DFT results

When neutral antisite Cl on the In sublattice (ClIn) in rhombohedral TlCu2InCl6 [R-3, no. 148] (simulation box of 40 atoms) is calculated with GGA-PBEsol, the mean radial shift ⟨Δr⟩ of the defect's first neighbours (negative if inward) is 0.238 angstrom and the displacement d_max of the most displaced host atom is 0.290 angstrom. When tetragonal LaAg2Si2 [I4/mmm, no. 139] is calculated with r²SCAN, the a is 4.315 angstrom and the c is 10.62 angstrom. Experiment gives it a = 4.295, c = 10.64 Å (diffraction).